W₂IrPtNi₂ [P4mm], on the lattice of W2CoPtNi2; r²SCAN; second-order elastic constant C44: 174.3 GPa; Poisson's ratio (Hill): 0.332; aggregate compressional wave velocity VP: 5.301 km/s; transverse elastic wave velocity in the polycrystal: 2.658 km/s; elastic Debye temperature θD: 376.1 K
YNiCuZn [R3m], -1% uniaxial strain along [11-20]; SOGGA11; atomic volume: 18.5 Å³ per atom
Cr₂CdC [Cm], spins 120° spiral; rVV10 (remark: doubtful); net spin moment: 0.00 μB per atom
FeNb₂S₆ [Cm], Cm order with 56% unlike pairs; GGA-PBEsol (remark: doubtful: it includes the strain energy of another functional's geometry); E_rel (reference: Cm ordering, 67% unlike pairs): 35.98 meV per atom
PbIn₂O₄ [Fd3̄m]; MACE-MPA-0 (machine-learned potential); frequency of the lowest Γ-point optical mode (negative values denote imaginary frequencies): 84.79 cm^-1
La₃Au₂ [R3̄c]; AM05; D(E) averaged from about 0.2 eV below to about 0.2 eV above EF: 1.167 states/eV per atom
RuNi6Cu [P4/mmm]; HSE06; enthalpy of formation: 0.01 eV atom⁻¹
OF₂ (oxygen difluoride) [Pnma], at 6 GPa; r2SCAN+D3(BJ); calculated lowest direct bandgap: 2.861 eV
YCu₂Al₃ [P6/mmm]; rMS-RPBEl (remark: doubtful: it includes the strain energy of another functional's geometry); enthalpy of formation: -0.45 eV atom⁻¹
W₂Pt₄Ni₃ [C2/m]; PET-OMat-S (machine-learned potential); K0: 254 GPa
Cr₂MoTe₆ [C2/m]; rVV10 (remark: doubtful); net spin moment: 0.42 μB per atom
Ca₃SiO [Imma], +1% uniaxial strain along [010]; PET-OMat-S (machine-learned potential); atomic volume: 21.3 Å³ per atom; vs experiment: unstrained Ca3SiO (Pnma): volume 20.98 Å³/atom (diffraction)
Sn₃STe₂ [Cm]; HISS; atomic volume: 30.5 Å³ per atom
Au₂Si [Fm3̄m]; SCAN; D(E) averaged from about 0.2 eV below to about 0.2 eV above EF: 0.334 states/eV per atom; Fermi velocity averaged over the Fermi surface: 12.46 10⁵ m/s
In2ZnN [Cmcm], +1.5% uniaxial strain along [100]; MACE-MPA-0 (machine-learned potential); energy difference ΔE with respect to the unstrained lattice: 0.506 meV per atom; applied uniaxial stress (σ > 0 for tension): 0.596 GPa
Hf₂Zr₂CN₃ [P3m1]; WC (remark: doubtful: it includes the strain energy of another functional's geometry); enthalpy of formation: -1.60 eV atom⁻¹